| Crystal | Symmetry | System | Method | Remark | Result | experimental value |
|---|---|---|---|---|---|---|
| CdHgZn₃Se₅ | Imm2 | - | PBE | - | effective mass of electrons 0.05 mₑ | - |
| Li4SrSe2I2 | P4/mmm | +4.5% shear strain between [001] and [100] | GW (G0W0@PBE) | - | theoretical bandgap 3.84 eV | - |
| ReMoO6 | P4/mmm | - | PBEsol | - | crystallographic density Dx 5.824 g/cm3; nearest-neighbor distance averaged over all atoms 1.879 Å; a-axis length 3.776 Å; lattice parameter c 7.562 Å; average distance from the Re site to its 6 nearest neighbors 1.880 Å | - |
| rock-salt AlAs | Fm-3m | - | GFN1-xTB (tight binding) | - | bulk elastic modulus 91 GPa | AlAs (zincblende, F-43m): bulk modulus = 74 GPa |
| SiGe | P3m1 | - | PET-MAD-S 1.6 (machine-learned potential) | - | formation energy from the elements 0.02 eV/atom | - |
| 6H-SiC | - | - | PBE+D2 | - | theoretical bandgap 2.03 eV | band gap = 3.02 eV (6-layer polytype, an indirect gap, less the exciton's binding energy, at 4.2 K, by photoluminescence) |
| Pb₅Se₃Te₂ | C2/m | -2.4% isotropic strain within the (0001) plane | r2SCAN0 | - | theoretical bandgap 1.23 eV | - |
| CaCd₂As₂ | P-3m1 | - | PBEsol+D3(BJ) | - | theoretical direct gap Eg,dir 0.408 eV | - |
| Pt₄SiGe₅ | Imm2 | lattice parameters set to Sn₄SiGe₅ values | PBE | doubtful: a control may not isolate what it is meant to, or may not be quite as described | N(E) within ~0.2 eV of EF 0.610 states/eV per atom | - |
| WMoS₄ | R3m | (0001) in-plane biaxial strain of +3%, no out-of-plane cell relaxation | PBE+D3(BJ) | - | effective mass of electrons 0.60 mₑ | - |
| Be₂TaScSn₂ | P-3m1 | under an applied pressure of 4 GPa | PBEsol | - | N(E) within ~0.2 eV of EF 0.264 states/eV per atom | - |
| NaInO₂ | R-3m | (0001) in-plane biaxial strain of +2.4%, no out-of-plane cell relaxation | revPBE+D3 | - | total energy per atom referenced to zero strain 10.83 meV/atom; mean in-plane stress σ∥ (positive = tensile) 5.232 GPa | - |
| beta′-AgZn | Pm-3m | - | PBEsol | - | single-crystal elastic constant C44 66.51 GPa; polycrystalline Poisson's ratio ν (Hill average) 0.392 | C44 = 54.8 GPa (ultrasonic pulse-echo data of Matsuo 1980) |
| Li₂AgPb | F-43m | - | rev-vdW-DF2 | - | volume per atom 19.6 A^3/atom | volume = 18.61 Å³/atom (diffraction) |
| FePt₂Ni | P4/mmm | under an applied pressure of 4.5 GPa | PBE | - | a-axis length 3.840 Å; lattice parameter c 3.654 Å; crystallographic density Dx 15.55 g/cm3; nearest-neighbor distance averaged over all atoms 2.650 Å; shortest bond length from Ni to its first coordination sphere 2.650 Å; largest Ni–ligand distance in the first coordination shell 2.715 Å | FePt2Ni (ferronickelplatinum, P4/mmm) at ambient pressure: a = 3.871, c = 3.635 Å, density = 15.39 g/cm³ (calculated from X-ray cell) |
| AuMgPb8 | C222 | - | MACE-MPA-0 (machine-learned potential) | - | formation energy from the elements 0.02 eV/atom | - |
| HfTaZrN₃ | P3m1 | - | PBE | - | volume per atom 11.5 A^3/atom | - |
| Zn₂Cd₄SeTe₅ | Pmm2 | +2.4% isotropic strain within the (010) plane | SevenNet-0+D3(BJ) (machine-learned potential) | - | total energy per atom referenced to zero strain 6.405 meV/atom; mean in-plane stress σ∥ (positive = tensile) 1.353 GPa | - |
| SiSnGe₂O₈ | Cmmm | - | PBEsol | - | minimum optical phonon frequency ω_min at the Γ point (imaginary modes negative) 147.8 cm⁻¹; one-third of the trace of the high-frequency dielectric tensor 4.239; directionally averaged long-wavelength refractive index 2.059 | - |
| FeSe | P63/mmc | spins ferromagnetic | PBEsol | - | N(E) within ~0.4 eV of EF 1.050 states/eV per atom; spin polarization P close to the Fermi level -31.51 %; largest on-site spin moment 1.782 μB | - |
| TiSi₃O₈ | R3m | R3m ordered phase, 50% dissimilar pairs | PBE0 | - | theoretical bandgap 6.75 eV | - |
| LaGaO₃ | I4/mcm | - | PBE | - | volume per atom 12.2 A^3/atom | LaGaO3 (Pnma): volume = 11.74 Å³/atom (diffraction) |
| graphane (CH) | P-3m1 | - | PBE+D3(BJ) | - | volume per atom 6.3 A^3/atom | - |
| 1T-HfSe2 | P-3m1 | - | rev-vdW-DF2 | - | minimum optical phonon frequency ω_min at the Γ point (imaginary modes negative) 95.91 cm⁻¹ | - |